First-principles data

Task: estimate the vdW-DF-C09 result for the neutral point defect Mo_Ta in hexagonal TaMoS4 (P-6m2) (24-atom cell, from the pure elements) (remark: doubtful: it includes the strain energy of another functional's geometry).
Answer: defect formation energy 0.37 eV

Task: estimate the r2SCAN meta-GGA result for the (010) surface of W3Re (Immm) (6.6 Å film).
Answer: ⟨dNN⟩ 2.671 angstrom, film thickness (nucleus to nucleus) 4.377 angstrom and closest atom–atom distance 2.608 angstrom

Q: What does r2SCAN meta-GGA give for the point defect Se_N (next to 3 In and 1 Sc) in monoclinic ScIn2AlGa2N6 (Cm) (1 in 18)?
A: The calculated max. energy gap near EF is 1.490 eV and the calculated E_gap (HOMO-LUMO) is 0.000 eV.

Q: What does GGA-PBE give for monoclinic MnCoBi4 (P2/m)?
A: The N(E) within ~0.4 eV of EF is 0.680 states/eV per atom, the electron spin polarization in an energy window around EF is -11.84 % and the largest local magnetic moment (spin contribution) is 3.111 Bohr magnetons.

Q: What does r2SCAN+D3(BJ) give for an ultrathin sheet of monoclinic Sn3S2Se4 (Cm) (1 layer) (remark: doubtful)?
A: The ionisation energy is 6.27 eV.

Task: estimate the SevenNet-l3i5 (machine-learned potential) result for a neutral Cl vacancy in HfNCl (R-3m) (24-atom cell, from the pure elements) (remark: doubtful: it includes the strain energy of another functional's geometry).
Answer: defect formation energy 3.12 eV

Task: estimate the GGA-PBE result for monoclinic GaAl5Sb6 (Cm).
Answer: calculated max. energy gap near EF 0.598 eV and calculated E_gap (HOMO-LUMO) 0.598 eV

Task: estimate the GGA-PBE result for a neutral Sb vacancy in InSbNi2O6 (R3) (40-atom cell) (remark: not the ground state).
Answer: net spin magnetisation per cell 11 Bohr magnetons and largest local magnetic moment (spin contribution) 1.495 Bohr magnetons

Q: What does HSE06 hybrid DFT give for the (110) surface of zinc-blende BP (F-43m) (9.5 Å film)?
A: The calculated smallest direct gap is 2.344 eV.
Experiment gives BP (F-43m) a smallest direct gap of 4.25 eV (film, photo- and electroreflectance).

Task: estimate the MS2 result for the wurtzite MgO (10-10) surface (P6_3mc) (8.6 Å film).
Answer: EA 2.40 eV
As measured, MgO (Fm-3m) has an electron affinity of 1.2 eV.

Q: What does GFN1-xTB (tight binding) give for triclinic InGa4As2P3 (P1)?
A: The arithmetic mean of the Voigt and Reuss shear moduli is 33.57 GPa, the polycrystalline Young's modulus (Hill) is 86.30 GPa, the maximum zone-centre vibrational frequency of the computational cell is 341.8 cm-1, the ΔE_mix vs. I-4 InGa4As5 and I-4 InGa4P5 is -21.01 meV atom⁻¹, the Poisson's ratio (Voigt–Reuss–Hill average) is 0.285 and the HV (empirical estimate) is 5.069 GPa.

Q: What does PBEsol+D3(BJ) give for an ultrathin sheet of trigonal CuI (P3m1) (4 layers) (remark: doubtful)?
A: The ionisation energy is 4.67 eV.
Measurements on CuI (F-43m) find an ionisation energy of 6 eV (photoemission threshold).